Calculated properties

chalcopyrite BeP₂Sn | r²SCAN+rVV10 | theoretical density 3.99 g/cc | energy above the convex hull of competing phases 0 meV atom⁻¹ | cohesion energy 3.91 eV atom⁻¹
La3Ni3Zn in Cmcm | DFT-r2SCAN | ΔHf -0.30 eV atom⁻¹
rhombohedral CaGeTe₂ in R-3m, wavelength: 940, thickness: 800, diameter: 10, bias: 2.8, gap: HSE06, bands: hse06 | HSE06, with r²SCAN's spin-orbit correction | theoretical photodiode Eg 1.86 eV
cubic CaCu₄In in F-43m | DFT-r2SCAN | root-mean-square band velocity at EF 5.86 10⁵ m/s | ωp (E ∥ a) 5.19 eV | plasma frequency along the b axis 5.19 eV | c-axis plasma energy ħω_p 5.19 eV
cubic tribarium tungstate (Ba₃WO₆) in Fm-3m | DFT-r2SCAN | theoretical density 6.62 g/cc | energy above the convex hull of competing phases 106 meV atom⁻¹ | cohesion energy 5.95 eV atom⁻¹
hexagonal Ca₃Cu₈Sn₄ in P6₃mc | Meep, on r²SCAN | wire-grid polarizer extinction ratio at 193 nm 13.1 dB | wire-grid polarizer transmittance at 193 nm 26 %
LiNbO2 in P63/mmc | DFT-HSE06 | theoretical minimum direct energy gap 2.44 eV | theoretical density 5.81 g/cc | energy above the convex hull of competing phases -118 meV atom⁻¹
orthorhombic LaNiY₂ in Pnma | DFT-r2SCAN | theoretical band-gap energy 0.00 eV
orthorhombic Cu₃La₂Pt in Fmmm | DFT-r2SCAN | shear modulus 13 GPa | elastic modulus (E) 38 GPa
monoclinic Ca₅N₆Si₂ in C2/c | DD-r²SCANH | theoretical band-gap energy 4.02 eV
MgGa2GeN4 in I-42m | DFT-r2SCAN | κ_lat along the a axis at room temperature from the phonon Boltzmann equation in r2SCAN 89.19 W/m·K | r2SCAN lattice thermal conductivity κL in the b direction at room temperature from the phonon Boltzmann equation 89.19 W/m·K | c-axis lattice thermal conductivity at room temperature from the Boltzmann transport equation with r2SCAN 89.60 W/m·K | thermal-conductivity-weighted median phonon mean free path at room temperature from r2SCAN BTE calculations 316.2 nm | directionally averaged lattice thermal conductivity κl at room temperature for a monoisotopic composition (Peierls–Boltzmann equation, r2SCAN) 97.18 W/m·K | four-phonon scattering rate of heat-carrying phonons normalized to their total rate at room temperature (Boltzmann equation, r2SCAN functional) 2.2 %
tetragonal Ni₄P₂Yb in P4₂/mnm | DFT-r2SCAN | mean atomic volume 12.5 Å3/atom [expt.: volume = 12.75 Å³/atom (diffraction)]
hexagonal Ni₆Si₄Tm in P-6m2 | DFT-r2SCAN | ΔHf -0.69 eV atom⁻¹
monoclinic O₄ScY in Cm | DFT-r2SCAN | theoretical Kane energy at the minimum direct band gap 0.13 eV
1T-titanium disulphide | vdW-DF3-opt2 | ΔHf -1.40 eV atom⁻¹ [expt.: formation enthalpy = -1.41 eV/atom (α, 298 K)]
CaZn5 in P6/mmm, (20-21) surface | DFT-r2SCAN | work function φ 3.75 eV
tetragonal Au₅Cu₄ in I4/mmm | DFT-r2SCAN | shear modulus 29 GPa | elastic modulus (E) 81 GPa
hexagonal ErInZn in P6₃/mmc | DFT-r2SCAN | mean atomic volume 21.9 Å3/atom
cubic Pt₂Sr in Fd-3m | DFT-r2SCAN | transport spin polarization (negative if minority spins dominate) 0.00 % | minimum directional plasma frequency 4.44 eV | largest plasma energy ħω_p along any direction 4.44 eV | resistivity × mean free path (ρλ) 12.8 10⁻¹⁶ Ω m² | best-axis resistivity scaling figure of merit ρ0 × λ 12.8 10⁻¹⁶ Ω m² | resistivity times electron mean free path along the axis where the product is largest 12.8 10⁻¹⁶ Ω m²
monoclinic Al₂BeN₄Si in Pc | r²SCAN+rVV10 | theoretical density 3.28 g/cc | energy above the convex hull of competing phases 20 meV atom⁻¹ | cohesion energy 5.97 eV atom⁻¹
tetragonal ordered Ge₀.₅Si₀.₅S₂ in I-4 | phonons at Γ and the response to a field (r²SCAN) | AMSET input static dielectric constant ε0 7.6 | ħω_po 40 meV
Ni2PtGa in P4/mmm, (212) surface | DFT-r2SCAN | surface energy per unit area 1.86 J m-2
vanadium(IV) oxide(B) in C2/m, (100) surface plane | DFT-r2SCAN | work function φ 5.22 eV [expt.: VO2 (P21/c): work function = 4.81 eV]
tetragonal AgCoTi₄ in P4/mmm | DFT-r2SCAN | median-to-maximum ratio of the plasma frequencies along the three principal axes 1 | flat-surface absorptance averaged over the solar spectrum 40 % | daylight transmittance at a film thickness of 200 nm 0.00 % | LSPR quality factor −ε′/ε″ (λ = 555 nm) 0.08 | reflectance at 555 nm 59 % | variation of reflectance R with polarisation at 555 nm 3 points